Computed values

| formula | symmetry | case | theory | volume per atom [Å3/atom] | experiment |
|---|---|---|---|---|---|
| potassium fluoborate | #121 | - | PBE | 16.6 | KBF4 (Pnma): volume 11.61 Å³/atom (diffraction) |
| RuOsIr2 | #148 | - | r2SCAN | 14.0 | - |
| colquiriite lithium calcium hexafluoroaluminate | - | - | HSE06 | 11.7 | volume 11.63 Å³/atom (diffraction) |
| PbEuZr2O6 | #44 | - | r2SCAN | 14.0 | - |
| SrScCl5 | #15 | - | r2SCAN | 30.0 | - |
| YHTe | #187 | - | r²SCAN+rVV10 | 19.4 | - |
| Sc6NiSi3 | P21/m | - | PBE | 19.9 | - |
| Li6NCl3 | #160 | - | r²SCANh | 15.6 | - |
| Y2ScGe2 | #62 | - | r2SCAN | 24.4 | - |
| Nb2C3 | #166 | - | r2SCAN | 11.4 | - |
| NaLi2YP2 | #164 | - | PBEsol | 17.2 | - |
| Li2Tl | #166 | - | r2SCAN | 21.6 | - |
| LaBiSb4 | #11 | - | r2SCAN | 32.7 | - |
| Ca3PrPd2Hg2 | #123 | - | r2SCAN | 24.4 | - |
| Ga2Hf5O13 | Cm | no spin | PBE | 13.8 | - |
| PaRh2Ga | #225 | - | r2SCAN | 17.6 | - |